DFT results

Sn3GeSe4 [Pm], +0.5% biaxial strain in the (001) plane / r²SCAN+rVV10 / effective mass of electrons 0.29 m_e
Pb2ScBiO6 [P4/mmm], at 3 GPa / DFT (PBE) / volume per atom 14.4 Å³ per atom
hexagonal Na3Bi [P63/mmc, #194] / SevenNet-0 (machine-learned potential) / frequency of the lowest Γ-point optical mode (negative values denote imaginary frequencies) 28.17 cm-1
TiO [P-62m, #189] / RPBE (remark: doubtful) / electronic density of states near the Fermi level (within about 0.2 eV) 0.121 states/eV per atom
CSi3 [P3m1, #156], +2.4% uniaxial strain along [0001] / DFT (PBEsol) / volume per atom 14.4 Å³ per atom
zinc-blende LiBr / RPBE / compression modulus 18 GPa [measured: LiBr (NaCl structure, Fm-3m): bulk modulus = 23.8 GPa (298 K, adiabatic)]
Fe7Ni [C2/m, #12], -1% biaxial strain in the (001) plane / PET-OMat-S (machine-learned potential) / E(ε) − E(0) 2.286 meV/atom / avg. in-plane stress (+ = tension) -3.248 GPa
Ga4As3 [R-3m, #166] / DFT (PBE) / formation energy from the elements -0.05 eV/atom
HfZrO4 [P4/mmm], at 8 GPa / PET-MAD-S 1.6 (machine-learned potential) / volume per atom 10.5 Å³ per atom
CdMnSe2 [P3m1, #156] / DFT (PBE) / largest atomic spin magnetic moment 4.306 Bohr magnetons
SnS2, sheet, +1% biaxial strain in its plane / DFT (PBE) / EA 5.28 eV
Zr2Mo5CrN8 [P2/m, #10], at 6 GPa / WC / electronic density of states near the Fermi level (within about 0.4 eV) 0.456 states/eV per atom
KSrCO3F [P-6m2, #187], +2% biaxial strain in the (0001) plane, other dimensions held / HSE06@PBE / calculated min. direct gap 5.723 eV [measured: unstrained KSrCO3F (P-6m2): optical gap = 6.36 eV (single crystal, UV transmission cut-off wavelength)]
ordered GaTe0.5Se0.5 [P-6m2, #187], -2.4% uniaxial strain along [11-20] / PBE+D3(BJ) / directional harmonic mean hole mass ⟨1/mh*⟩⁻¹ 0.132 m_e / E(ε) − E(0) 4.032 meV/atom / applied uniaxial stress (σ > 0 for tension) -1.925 GPa
Sn4S7Se [R3m], +1% uniaxial strain along [0001] / DFT (PBE) (remark: doubtful) / directional harmonic mean hole mass ⟨1/mh*⟩⁻¹ 1.226 m_e
hcp Ta [P63/mmc, #194] / DFT (PBE) / electronic density of states near the Fermi level (within about 0.2 eV) 1.220 states/eV per atom / average Fermi velocity 5.218 10⁵ m/s